Simulation summary

CAM-B3LYP run on Y4SeO3F4 (I4mm) finished: theoretical VBM–CBM gap = 6.10 eV
DFT (PBEsol) run on AlBN2 (R3m), +2% biaxial strain in the (0001) plane finished: theoretical VBM–CBM gap = 3.12 eV
DFT (PBEsol) run on LuZrTi2P2 (I4mm), +0.75% biaxial strain in the (001) plane finished: theoretical VBM–CBM gap = 0.00 eV
rev-vdW-DF2 run on alpha-PbO, -3% axial strain in the [001] direction finished: theoretical VBM–CBM gap = 1.25 eV; vs experiment: unstrained PbO (tetragonal, P4/nmm): band gap 1.9 eV (indirect)
hybrid DFT (HSE06) run on Rb2CdF4 (I4/mmm), +1.6% biaxial strain in the (001) plane finished: theoretical VBM–CBM gap = 5.96 eV
hybrid DFT (HSE06) run on tetragonal In₆As₅Sb (P-4m2, No. 115) finished: theoretical VBM–CBM gap = 0.19 eV
DFT (LDA) run on 4H-SiC, +1.5% [0001]/[1-100] shear strain finished: theoretical VBM–CBM gap = 2.12 eV; vs experiment: unstrained SiC (4-layer polytype, P63mc): band gap 3.27 eV (optical)
HSEsol run on orthorhombic LaLuAg₂Cu₂Zn₆ (Imm2, No. 44), +1.6% biaxial (010) strain at constant perpendicular cell length finished: theoretical VBM–CBM gap = 0.00 eV
optB88-vdW run on tetragonal ordered Hf₀.₅Ti₀.₅Te₂ (I-4m2, No. 119) finished: theoretical VBM–CBM gap = 0.00 eV
DFT (PBEsol) run on orthorhombic ordered ZnS₀.₄Se₀.₆ (Imm2, No. 44), under uniaxial strain of +2.4% in the [010] direction, other dimensions fixed finished: theoretical VBM–CBM gap = 1.32 eV; vs experiment: ZnS0.4Se0.6 (alloy, F-43m): band gap 2.83 eV (film, optical transmittance)
MGGAC run on orthorhombic Al₃GaP₂As₂ (Pmm2, No. 25) finished: theoretical VBM–CBM gap = 2.23 eV
AM05 run on Nb2MoPd (P4/mmm) finished: theoretical VBM–CBM gap = 0.00 eV
hybrid DFT (HSE06) run on Ga4Si3GeTe4 (Cm) finished: theoretical VBM–CBM gap = 1.10 eV
MVS run on rhombohedral KNa₂Au₃SbP (R3m, No. 160), +1.6% biaxial (0001) strain at constant perpendicular cell length finished: theoretical VBM–CBM gap = 0.75 eV
PBEsol+DMFT run on orthorhombic FeC₄O₄ (Ibam, No. 72), at the lattice parameters of RuC₄O₄ finished: theoretical VBM–CBM gap = 1.69 eV
DSH run on orthorhombic Lu₂S₃ (Pnma, No. 62), at the lattice parameters of Sb₂S₃ finished: theoretical VBM–CBM gap = 3.12 eV; vs experiment: unstrained Lu2S3 (corundum, R-3c): band gap 3.18 eV